Computed values

Formula	Space group	System	Method	Remark	Result	measured
orthorhombic Co4RhNiAl6	Imm2	-	r2SCAN meta-GGA	-	net magnetic moment μ 0.19 μB/atom	-
tetragonal BaVMnP2	I-4m2	(001)-plane biaxial strain: -2.25%, cell clamped out of plane	HSE06 hybrid DFT	doubtful	density of states within about 0.2 eV of the Fermi energy 0.175 states/eV per atom; spin polarization near the Fermi level -81.59 %; highest spin moment of any atom 3.681 μB	-
triclinic Pb4Sb6S13	P1	under an applied pressure of 0.5 GPa	r2SCAN+rVV10	-	maximum distance from Sb to its first-shell neighbors 3.378 Å; volume change -1.382 %	-
trigonal BaNiO2	P3_121	-	HSE06 hybrid DFT	-	volume per atom 16.6 A^3/atom	BaNiO2 (Cmcm): volume 15.58 Å³/atom (diffraction)
orthorhombic C26H18N4Ni	Cmc2_1	under an applied pressure of 1 GPa	r2SCAN+rVV10	-	volume per atom 8.5 A^3/atom	C26H18N4Ni (Cmc21) at ambient pressure: volume 9.38 Å³/atom (150 K, diffraction)
B2 ScAg	Pm-3m	-	GGA-PBEsol	without LO-TO splitting	top zone-centre optical mode 168 cm⁻¹	-
YScCu2O4	P-3m1	-	r2SCAN meta-GGA	doubtful	hole conductivity effective mass (directional harmonic mean) 4.884 mₑ	-
rhombohedral HgP2	R3m	-	rev-vdW-DF2	-	volume per atom 22.9 A^3/atom	-
orthorhombic Mg3CdO4	Cmmm	-	GGA-PBEsol	-	volume per atom 10.4 A^3/atom	-
cubic LiBa4Bi3O12	Im-3m	uniaxial strain ∥ [111]: +2%	HSE06 hybrid DFT	doubtful: two programs disagree under PBEsol	calculated band gap 2.01 eV	-
CdBr2	-	2D form, εyy = +2%, other strain components zero, y in-plane and ⊥ shortest lattice vector	HSE06 hybrid DFT	-	VBM depth below vacuum 8.02 eV	-
hexagonal BaHgSi	P6_3/mmc	-	DFT-LDA	-	elastic stiffness constant C33 76.42 GPa; elastic stiffness constant C44 35.92 GPa; ν (Hill average) 0.249; longitudinal wave speed cL in a polycrystal 3.833 km/s; S-wave velocity of the polycrystalline material 2.216 km/s; Debye temperature from elastic constants 243.6 K	-
monoclinic CuHg2InS4	Cm	-	r2SCAN meta-GGA	-	reflectivity at 589 nm 25.92 %; optical constant n at 589 nm 2.971; Im(ñ) at 589 nm 0.524; optical constant n at 193 nm 2.029; Im(ñ) at 193 nm 1.415	-
Fe6N	P-31m	-	GGA-PBEsol	-	volume per atom 10.2 A^3/atom	-
rhombohedral GeBi2Se2Te2	R-3m	under an applied pressure of 6 GPa	GGA-PBEsol	-	calculated band gap 0.00 eV	-
hexagonal Cr2AlN	P6_3/mmc	-	GGA-PBEsol	-	elastic stiffness constant C13 157.6 GPa; elastic stiffness constant C33 393.8 GPa; elastic stiffness constant C44 88.62 GPa; highest spin moment of any atom 0.245 μB; ν (Hill average) 0.283; longitudinal wave speed cL in a polycrystal 7.526 km/s	-